{"formula": "Cd2Be3S2Te3", "sg": "R3m", "xc": "DFT (PBEsol)", "lowest zone-center optical phonon frequency (negative if imaginary) [cm⁻¹]": 26.95}
{"formula": "Si3C", "sg": "P-3m1", "case": "ε = +3% along [11-20], all other strain components zero", "xc": "GFN1-xTB (tight binding)", "lowest zone-center optical phonon frequency (negative if imaginary) [cm⁻¹]": 62.86}
{"formula": "Sc4Zr2In2ON", "sg": "I4/mmm", "xc": "HSE06 hybrid DFT", "ΔH_f [eV/atom]": -1.27}
{"formula": "Mg2GeSiN4", "sg": "I-4", "xc": "PET-OMAD-S+D3(BJ) (machine-learned potential)", "elastic stiffness c44 [GPa]": 146.4, "Poisson's ratio ν_H in the Hill approximation": 0.287, "polycrystalline P-wave velocity [km s⁻¹]": 8.495, "shear sound speed (polycrystalline) [km s⁻¹]": 4.641, "Debye temperature derived from elastic moduli [K]": 693.5}
{"formula": "Mg4Cu4As3P", "sg": "I4mm", "xc": "DFT (PBEsol)", "a-axis lattice constant [Å]": 5.542, "length of lattice vector c [Å]": 12.41, "ρ_calc [g/cm^3]": 5.289, "nearest-neighbor distance averaged over all atoms [Å]": 2.518}
{"formula": "RbK2P", "sg": "Fm-3m", "xc": "MACE-MPA-0 (machine-learned potential)", "atomic volume [Å³/atom]": 31.2}
{"formula": "BaSr", "sg": "Pm-3m", "xc": "DFT (PBEsol)", "atomic volume [Å³/atom]": 54.8}
{"formula": "Sc2PBi", "sg": "P63/mmc", "case": "+1% equibiaxial strain in (11-20)", "xc": "DFT-LDA", "remark": "doubtful: it relaxed to a cell whose proportions differ from the given one's by over 8%", "D(E) averaged from about 0.2 eV below to about 0.2 eV above E_F [states/eV per atom]": 0.666, "total energy per atom referenced to zero strain [meV atom⁻¹]": 1.059, "mean in-plane stress (negative in compression) [GPa]": 0.857}
{"formula": "MgAg2Al2", "sg": "C2/m", "case": "under an applied pressure of 4.5 GPa", "xc": "HSE06 hybrid DFT", "lowest zone-center optical phonon frequency (negative if imaginary) [cm⁻¹]": 66.83}
{"formula": "Cu3TaSe3Te", "sg": "R3m", "xc": "OFR2", "ΔH_f [eV/atom]": -0.47}
{"formula": "CaSnF6", "sg": "P312", "case": "under an applied pressure of 16 GPa", "xc": "PET-OMat-S (machine-learned potential)", "atomic volume [Å³/atom]": 12.4}
{"formula": "Mg2CdZnS4", "sg": "R3m", "xc": "r2SCAN meta-GGA", "CBM effective mass [mₑ]": 0.30}
{"formula": "MgRuGa", "sg": "I4mm", "xc": "SevenNet-0 (machine-learned potential)", "elastic stiffness c44 [GPa]": 36.09, "Poisson's ratio ν_H in the Hill approximation": 0.308, "polycrystalline P-wave velocity [km s⁻¹]": 4.367, "shear sound speed (polycrystalline) [km s⁻¹]": 2.302, "Debye temperature derived from elastic moduli [K]": 303.1}
{"formula": "LaPdMnGe2", "sg": "I-4m2", "case": "under an applied pressure of 5 GPa", "xc": "DFT (PBEsol)", "volumetric strain [%]": -4.155}
{"formula": "RhAuCuZn", "sg": "Pmmm", "xc": "DFT (PBEsol)", "D(E) averaged from about 0.2 eV below to about 0.2 eV above E_F [states/eV per atom]": 0.562, "mean Fermi speed [10⁵ m/s]": 4.254, "G_VRH [GPa]": 56.44, "E_VRH [GPa]": 153.6, "Drude plasma energy ħω_p averaged over directions [eV]": 5.356, "directionally averaged resistivity–mean free path product [10⁻¹⁶ Ω m²]": 9.792}
{"formula": "sodium sulphate", "sg": "I-42m", "xc": "DFT (PBEsol)", "remark": "without LO-TO splitting", "ω_max(Γ) [cm⁻¹]": 1091, "measured": "Na2SO4 (thenardite, Fddd): highest zone-centre phonon = 1154 cm⁻¹ (Raman spectroscopy)"}
{"formula": "Ta7Mo", "sg": "P4/mmm", "xc": "MS-B86bl", "theoretical band-gap energy [eV]": 0.00}
{"formula": "ZnInGa", "sg": "P4/nmm", "xc": "rev-vdW-DF2", "atomic volume [Å³/atom]": 20.2}
{"formula": "FrTl2NbSeS3", "sg": "Cm", "xc": "HSE06 hybrid DFT", "theoretical band-gap energy [eV]": 2.74}
{"formula": "HfZrAu2", "sg": "Pmmm", "xc": "HISS", "bulk modulus K [GPa]": 140}
{"formula": "D019 Mn3Ge", "case": "[0001] axis strained uniaxially by -2.25%", "xc": "MACE-MPA-0 (machine-learned potential)", "total energy per atom referenced to zero strain [meV atom⁻¹]": 4.384, "stress along the uniaxial loading direction (positive for tension) [GPa]": -5.347}
{"formula": "beryllium", "sg": "P63/mmc", "case": "sheared by +5.4% between the [0001] and [11-20] axes", "xc": "DFT (PBEsol)", "D(E) averaged from about 0.2 eV below to about 0.2 eV above E_F [states/eV per atom]": 0.070, "Drude plasma energy ħω_p averaged over directions [eV]": 5.777, "directionally averaged resistivity–mean free path product [10⁻¹⁶ Ω m²]": 18.58, "total energy per atom referenced to zero strain [meV atom⁻¹]": 12.35, "shearing stress [GPa]": 9.206}
{"formula": "SiSn", "sg": "Pmma", "case": "+1.2% biaxial strain in the (001) plane", "xc": "mBJ", "theoretical minimum vertical band gap [eV]": 0.161}
{"formula": "MgZr4Cu", "sg": "P4/mmm", "xc": "DFT-LDA", "atomic volume [Å³/atom]": 19.9}
{"formula": "beta-tin", "sg": "I41/amd", "case": "+2% equibiaxial strain in (110)", "xc": "DFT (PBEsol)", "lowest zone-center optical phonon frequency (negative if imaginary) [cm⁻¹]": 44.72}
{"formula": "SnSi6C", "sg": "Pm", "xc": "PET-OMat-S (machine-learned potential)", "remark": "without LO-TO splitting", "ω_max(Γ) [cm⁻¹]": 708}
{"formula": "K2TlAsCl6", "sg": "R3", "case": "+1.6% equibiaxial strain in (11-20)", "xc": "DD-RSH-CAM", "remark": "doubtful: the cells may differ in a second way, such as a distortion that only some of them made, so their differences needn't come from the stated change", "theoretical minimum vertical band gap [eV]": 4.320}
{"formula": "SnMoS4", "sg": "Amm2", "xc": "r2SCAN+rVV10", "remark": "doubtful: it includes the strain energy of another functional's geometry", "ΔH_f [eV/atom]": -0.46}
{"formula": "Ag2CaSrCl6", "sg": "R3", "xc": "HSE06+BSE", "lowest direct exciton binding energy [eV]": 0.926, "n at 589 nm including e–h interaction": 1.869}
{"formula": "MgZnSi", "sg": "P-62m", "xc": "DFT (PBEsol)", "lowest zone-center optical phonon frequency (negative if imaginary) [cm⁻¹]": 101.2, "ab-plane electron-phonon resistivity at 300 K [μΩ-cm]": 17.47, "phonon resistivity ρ_ph parallel to c at T = 300 K [μΩ-cm]": 8.578, "electron-phonon coupling parameter": 0.467, "300 K electron mean free path [nm]": 10.07}
{"formula": "Mg3HgSSe3", "sg": "Amm2", "xc": "SG4", "CBM effective mass [mₑ]": 0.14}
{"formula": "SrPtP", "sg": "P-6m2", "xc": "MACE-MPA-0 (machine-learned potential)", "remark": "without LO-TO splitting", "ω_max(Γ) [cm⁻¹]": 253}